{"formula": "potassium phosphide (K3P)", "sg": "#194", "case": "(0001) facet, d_slab = 15.2 Å", "xc": "DFT-PBE", "electron affinity χ [eV]": 1.86}
{"formula": "cotunnite-type lead fluoride (010) surface", "case": "d_slab = 5.8 Å", "xc": "DFT-PBE", "electron affinity χ [eV]": 1.87}
{"formula": "alpha-germanium telluride (11-20) surface", "case": "d_slab = 10.4 Å", "xc": "BLYP", "electron affinity χ [eV]": 3.86, "measured": "GeTe (R3m): electron affinity 4.2 eV (2e+20 carriers per cm³, from Al-Al2O3-GeTe junction, tunnelling)"}
{"formula": "In2GaP2As (100) surface", "sg": "#44", "case": "d_slab = 8.2 Å", "xc": "revPBE", "electron affinity χ [eV]": 3.78}
{"formula": "tetragonal lead(II) oxide", "case": "two-dimensional structure, 4L", "xc": "DFT-PBE", "electron affinity χ [eV]": 2.60}
{"formula": "orthorhombic germanium selenide", "case": "two-dimensional structure, 1 layer thick", "xc": "rev-vdW-DF2", "electron affinity χ [eV]": 3.54, "measured": "GeSe (Pnma): electron affinity 4.27 eV (ionisation energy less the band gap)"}
{"formula": "ordered InP0.5As0.5 (11-20) surface", "sg": "#156", "case": "d_slab = 6.4 Å", "xc": "DFT-PBE", "electron affinity χ [eV]": 4.16}
{"formula": "silicon (Si)", "case": "(111) facet, H-passivated thin film, t = 12.6 Å", "xc": "DFT-PBE", "electron affinity χ [eV]": 3.78}
{"formula": "2H-Si0.5Ge0.5 (10-10) surface", "case": "H-passivated thin film, t = 10.2 Å", "xc": "DFT-PBEsol", "electron affinity χ [eV]": 3.65}
{"formula": "ZrGeO4", "sg": "I41/a", "case": "(001) surface, 10.7 Å film", "xc": "DFT-PBE", "electron affinity χ [eV]": 3.87}
{"formula": "ordered Sb2Se0.5S2.5", "sg": "#8", "case": "two-dimensional structure, 3L", "xc": "PBE+D3(BJ)", "remark": "doubtful", "electron affinity χ [eV]": 4.88}
{"formula": "karrooite (MgTi2O5)", "sg": "Cmcm", "case": "(010) surface, 9.8 Å film", "xc": "TPSS", "electron affinity χ [eV]": 5.07}
{"formula": "BaSnS2 (010) surface", "sg": "#14", "case": "d_slab = 6.2 Å", "xc": "HSE06@PBE", "electron affinity χ [eV]": 1.55}
{"formula": "AgTlTe (010) surface", "sg": "#62", "case": "d_slab = 9.9 Å", "xc": "HSE06@PBE", "electron affinity χ [eV]": 3.38}
{"formula": "InGa2P2As (100) surface", "sg": "#44", "case": "d_slab = 8.1 Å", "xc": "DFT-PBE", "electron affinity χ [eV]": 3.87}
{"formula": "W2MoS3Se3", "case": "two-dimensional structure", "xc": "DFT (LDA)", "remark": "doubtful", "electron affinity χ [eV]": 3.81}